Computed values

## rhombohedral ordered In₀.₆Ga₀.₂Al₀.₂P (R3m)
GW (G0W0 from r²SCAN) results
theoretical VBM–CBM gap: 1.69 eV

## fct CoPt, +1.2% uniaxial strain along [110]
hybrid DFT (HSE06) results
theoretical VBM–CBM gap: 0.00 eV
lab value: unstrained CoPt (phase not stated): band gap 0 eV (metallic, no gap)

## tetragonal ordered MgSe₀.₄Te₀.₆ (I4̄m2)
HSEsol results
theoretical VBM–CBM gap: 2.92 eV

## BaPt2Zn2 (I4/mmm), at 1 GPa
DFT (r2SCAN) results
theoretical VBM–CBM gap: 0.00 eV

## tetragonal Na₃Cd₂Cl₇ (I4/mmm)
LC-ωPBE results
theoretical VBM–CBM gap: 9.17 eV

## orthorhombic molybdenum monocarbide (Cmcm), at 8 GPa
PBEsol+DMFT results
theoretical VBM–CBM gap: 0.00 eV
lab value: MoC (NaCl type, Fm-3m) at ambient pressure: band gap 0 eV (a metal, no gap)

## rhombohedral Cd₃Sb₂S₄Te₂ (R3̄m), on the lattice of Ca3Sb2S4Te2
rVV10 results
theoretical VBM–CBM gap: 0.40 eV

## AgPt (P4/nmm), 2 + 2 superlattice
HSEsol+SOC results
theoretical VBM–CBM gap: 0.00 eV

## triclinic SiAsS (P1̄), +2.4% uniaxial strain along [100]
vdW-DF3-opt1 results
theoretical VBM–CBM gap: 1.23 eV

## Na3As-type trilithium phosphide, at 6 GPa
TASK results
theoretical VBM–CBM gap: 1.51 eV

## ferroelectric lithium metaniobate (R3c), +2.4% uniaxial strain along [0001]
hybrid DFT (HSE06) results
theoretical VBM–CBM gap: 5.03 eV
lab value: unstrained LiNbO3 (trigonal, R3c): band gap 4.2 eV (single crystal)

## La4Ga2Pb3Ge3 (C2)
hybrid DFT (HSE06) results
theoretical VBM–CBM gap: 0.00 eV

## GaCl (C2/m), +2.4% shear strain between [100] and [010]
HSE06+D3 results
theoretical VBM–CBM gap: 1.32 eV

## rock-salt lead monoselenide, -3.6% uniaxial strain along [111]
B3LYP results
theoretical VBM–CBM gap: 1.13 eV
lab value: unstrained PbSe (cubic, Fm-3m): band gap 0.28 eV

## rhombohedral Ba₂PdCuAl₆ (R3̄m)
OFR2 results
theoretical VBM–CBM gap: 0.00 eV

## monoclinic Sr₂LuAsO₆ (C2/m)
r²SCAN0 results
theoretical VBM–CBM gap: 6.78 eV

## monoclinic Pd₃WS₃Se₂ (Cm)
hybrid DFT (HSE06) results
theoretical VBM–CBM gap: 0.00 eV

## trigonal In₅AlAs₃Bi₃ (P3m1), on the lattice of In5AlAs3Sb3
HSEsol results
theoretical VBM–CBM gap: 0.00 eV

## thortveitite-type indium digermanate, +1.2% shear strain between [100] and [010]
WC results
theoretical VBM–CBM gap: 2.07 eV
lab value: unstrained In2Ge2O7 (C2/m): band gap 4.43 eV

## rhombohedral dialuminum tritelluride (R3̄m)
r²SCAN-L results
theoretical VBM–CBM gap: 0.00 eV
lab value: Al2Te3 (phase not stated): band gap 2.5 eV

## monoclinic ordered Sc₀.₇₅Ga₀.₂₅N (C2/m), on the lattice of Sc3InN4
HSEsol results
theoretical VBM–CBM gap: 1.64 eV

## wurtzite gallium monoarsenide (P6₃mc)
DFT (PBEsol) results
theoretical VBM–CBM gap: 0.43 eV
lab value: GaAs (F-43m): band gap 1.4 eV (300 K)

## HfCu2Al (Fm-3m), on the lattice of TiCu2Al
hybrid DFT (HSE06) results
theoretical VBM–CBM gap: 0.00 eV

## tetragonal ordered CuGa₀.₅Al₀.₅Te₂ (I4̄)
PBEsol+U results
theoretical VBM–CBM gap: 0.90 eV
lab value: CuGa0.5Al0.5Te2 (alloy, I-42d): band gap 1.42 eV (nanostructure)

## trigonal B₂Al₄AsSb₅ (P3m1), +6.75% shear strain between [0001] and [1-100]
hybrid DFT (HSE06) results
theoretical VBM–CBM gap: 0.40 eV

## rhombohedral In₂Ga₂N₃Sb (R3m), at 16 GPa
hybrid DFT (HSE06) results
theoretical VBM–CBM gap: 0.00 eV

## orthorhombic Ag₂Al (Cmmm)
hybrid DFT (HSE06) results
theoretical VBM–CBM gap: 0.00 eV

## orthorhombic GeAl₂O₄ (Ama2)
hybrid DFT (HSE06) results
theoretical VBM–CBM gap: 5.32 eV

## trigonal In₆NP₅ (P3m1)
sX-LDA results
theoretical VBM–CBM gap: 0.00 eV

## orthorhombic Ag₂TiSeTe₂ (Cmc2₁)
HISS+SOC results
theoretical VBM–CBM gap: 1.06 eV

## trigonal RbCaSbI₆ (P312), +1.5% biaxial strain in the (0001) plane, other dimensions held
DD-r²SCANH results
theoretical VBM–CBM gap: 4.18 eV

## orthorhombic ordered FrMnBr₀.₅Cl₂.₅ (Amm2), +2.4% uniaxial strain along [100], other dimensions held
DFT (PBEsol) results
remark: not the ground state
theoretical VBM–CBM gap: 1.16 eV